{"formula": "orthorhombic Li3PS4", "sg": "Pmn21, no. 31", "case": "sulfur-site antimony (Sb(S)) (site 1 of 3), 1 in 16", "xc": "HSE06 hybrid DFT", "calculated width of the largest electronic gap close to E_F [eV]": 1.550, "calculated E_gap (HOMO-LUMO) [eV]": 1.550, "cell spin magnetic moment [Bohr magnetons]": 1}
{"formula": "rhombohedral InGaZnO4", "sg": "R3m, no. 160", "case": "zinc-site tin (Sn(Zn)), 1 in 4", "xc": "HSE06 hybrid DFT", "calculated width of the largest electronic gap close to E_F [eV]": 1.833, "calculated E_gap (HOMO-LUMO) [eV]": 1.123, "expt.": "undoped InGaZnO4 (R-3m): band gap 3.5 eV (single crystal)"}
{"formula": "Al3P2As", "sg": "Pm", "xc": "r2SCAN meta-GGA", "calculated width of the largest electronic gap close to E_F [eV]": 1.656, "calculated E_gap (HOMO-LUMO) [eV]": 1.656}
{"formula": "monoclinic Ge2TeS2", "sg": "Cc, no. 9", "case": "neutral vacancy on the tellurium sublattice (V(Te)), 30-atom cell", "xc": "r2SCAN meta-GGA", "calculated width of the largest electronic gap close to E_F [eV]": 1.457, "calculated E_gap (HOMO-LUMO) [eV]": 1.457}
{"formula": "Si13C", "sg": "Imm2", "xc": "HSE06 hybrid DFT", "calculated width of the largest electronic gap close to E_F [eV]": 0.466, "calculated E_gap (HOMO-LUMO) [eV]": 0.466}
{"formula": "tetragonal rutile SnO2", "xc": "r2SCANh", "calculated width of the largest electronic gap close to E_F [eV]": 2.628, "calculated E_gap (HOMO-LUMO) [eV]": 2.628, "expt.": "band gap 3.8 eV (rutile, powder, UV-vis-NIR diffuse reflectance)"}
{"formula": "ZrTi2Sn2S10", "case": "sheet", "xc": "r2SCAN meta-GGA", "calculated width of the largest electronic gap close to E_F [eV]": 0.934, "calculated E_gap (HOMO-LUMO) [eV]": 0.934}
{"formula": "rhombohedral Ba2NH", "sg": "R3m, no. 160", "case": "neutral vacancy on the barium sublattice (V(Ba)) (site 1 of 2), 28-atom cell", "xc": "HSE06 hybrid DFT", "calculated width of the largest electronic gap close to E_F [eV]": 1.215, "calculated E_gap (HOMO-LUMO) [eV]": 0.713, "cell spin magnetic moment [Bohr magnetons]": 2, "largest local spin magnetic moment μ_spin [Bohr magnetons]": 0.451}
{"formula": "triclinic Sc8Al8SO23", "sg": "P1, no. 1", "xc": "RS-DDH", "calculated width of the largest electronic gap close to E_F [eV]": 6.335, "calculated E_gap (HOMO-LUMO) [eV]": 6.335}
{"formula": "cubic SrAuP", "sg": "P213, no. 198", "xc": "BEEF-vdW", "calculated width of the largest electronic gap close to E_F [eV]": 0.511, "calculated E_gap (HOMO-LUMO) [eV]": 0.511}
{"formula": "orthorhombic inverse perovskite Sr3SiO", "xc": "CAM-B3LYP", "calculated width of the largest electronic gap close to E_F [eV]": 3.556, "calculated E_gap (HOMO-LUMO) [eV]": 3.556, "expt.": "band gap 0.84 eV (powder, diffuse reflectance)"}
{"formula": "cubic LiZrPdIn", "sg": "F-43m, no. 216", "case": "indium-site cadmium (Cd(In)), 1 in 8", "xc": "r2SCAN+rVV10+SOC", "calculated width of the largest electronic gap close to E_F [eV]": 0.697, "calculated E_gap (HOMO-LUMO) [eV]": 0.000}
{"formula": "orthorhombic TlCdZrF7", "sg": "Cmcm, no. 63", "case": "cadmium-site zinc (Zn(Cd)), 1 in 4", "xc": "HSE06 hybrid DFT", "calculated width of the largest electronic gap close to E_F [eV]": 6.385, "calculated E_gap (HOMO-LUMO) [eV]": 6.385}
{"formula": "triclinic Cs4In2S5", "sg": "P-1, no. 2", "case": "cesium-site barium (Ba(Cs)) (3-fold site), 1 in 16", "xc": "HSE06 hybrid DFT", "calculated width of the largest electronic gap close to E_F [eV]": 3.188, "calculated E_gap (HOMO-LUMO) [eV]": 0.000}
{"formula": "CaAsSe3", "sg": "P1", "case": "Sr substituting for Ca (next to 7 Se), 25% Sr", "xc": "r2SCAN meta-GGA", "calculated width of the largest electronic gap close to E_F [eV]": 1.385, "calculated E_gap (HOMO-LUMO) [eV]": 1.385}
{"formula": "rhombohedral In2Ga3AlN6", "sg": "R3, no. 146", "xc": "DFT-LDA", "calculated width of the largest electronic gap close to E_F [eV]": 1.291, "calculated E_gap (HOMO-LUMO) [eV]": 1.291}
{"formula": "Y2SnTe4", "sg": "P-1", "case": "Pb substituting for Sn, 1 in 5", "xc": "DFT (PBEsol)", "calculated width of the largest electronic gap close to E_F [eV]": 0.371, "calculated E_gap (HOMO-LUMO) [eV]": 0.371}
{"formula": "monoclinic In2GaBP4", "sg": "Pm, no. 6", "case": "neutral vacancy on the phosphorus sublattice (V(P)) (site 1 of 4), 32-atom cell", "xc": "MS1", "calculated width of the largest electronic gap close to E_F [eV]": 0.397, "calculated E_gap (HOMO-LUMO) [eV]": 0.000}
{"formula": "tetragonal LaAuO", "sg": "P4/nmm, no. 129", "case": "gold-site zinc (Zn(Au)), 1 in 16", "xc": "vdW-DF2", "calculated width of the largest electronic gap close to E_F [eV]": 0.409, "calculated E_gap (HOMO-LUMO) [eV]": 0.000}
{"formula": "chalcopyrite MgGeAs2", "case": "magnesium-site zinc (Zn(Mg)), 1 in 8", "xc": "DD-r2SCANH", "calculated width of the largest electronic gap close to E_F [eV]": 1.476, "calculated E_gap (HOMO-LUMO) [eV]": 1.476}
{"formula": "Cs2HfBrI5", "sg": "I4mm", "case": "neutral I-on-Hf antisite, 36-atom cell", "xc": "DD-r2SCANH", "remark": "doubtful", "calculated width of the largest electronic gap close to E_F [eV]": 1.967}
{"formula": "orthorhombic Mg2LaNbN4", "sg": "Pmn21, no. 31", "case": "nitrogen-site selenium (Se(N)) (site 3 of 3), 1 in 16", "xc": "r2SCAN meta-GGA", "calculated width of the largest electronic gap close to E_F [eV]": 1.529, "calculated E_gap (HOMO-LUMO) [eV]": 0.479}
{"formula": "triclinic SiO2", "sg": "P1, no. 1", "case": "silicon-site niobium (Nb(Si)) (site 2 of 4), 1 in 16", "xc": "r2SCAN meta-GGA", "calculated width of the largest electronic gap close to E_F [eV]": 3.973, "calculated E_gap (HOMO-LUMO) [eV]": 1.461, "expt.": "undoped SiO2 (phase not stated): band gap 9.0 eV (300 K)"}
{"formula": "Na4Ag2SbBi", "sg": "Amm2", "case": "neutral Bi-on-Na antisite (site 2 of 2), 32-atom cell", "xc": "RS-DDH", "calculated width of the largest electronic gap close to E_F [eV]": 0.516, "calculated E_gap (HOMO-LUMO) [eV]": 0.516}